Simulation summary

At the MACE-MPA-0 (machine-learned potential) level, VMoN2 [R-3m] shows a Voigt–Reuss–Hill shear modulus of 90.25 GPa, a polycrystalline Young's modulus (Hill) of 241.9 GPa, an elastic stiffness constant C11 of 409.3 GPa, an elastic stiffness constant C12 of 197.8 GPa, an elastic stiffness constant C13 of 188.2 GPa and an elastic stiffness constant C33 of 323.8 GPa.
According to PET-OMat-S (machine-learned potential), NiPtRu2 [P3m1, trigonal] has a mean atomic volume of 13.6 Å³/atom.
According to PBE+U, InMn2V2O10 [C2/m, monoclinic] has a largest on-site spin moment of 3.550 μ_B.
At the LDA level, wurtzite AlN shows a mean atomic volume of 10.2 Å³/atom. Experimentally, it has a volume of 10.43 Å³/atom (diffraction).
According to PBE, CdPb3Se4 [C2/m, monoclinic] (remark: doubtful) has an average electron effective mass of 0.20 m_e.
According to SevenNet-l3i5 (machine-learned potential), NbZrO4 [P4/mmm, tetragonal] has an E_f of -2.74 eV atom⁻¹.
At the LDA level, PtBrCl [Cc, monoclinic] shows a hole effective mass m_h* harmonically averaged over directions of 1.668 m_e.
At the PBEsol level, Sc3InN4 [I4/mmm] shows a calculated minimum direct band gap of 0.606 eV.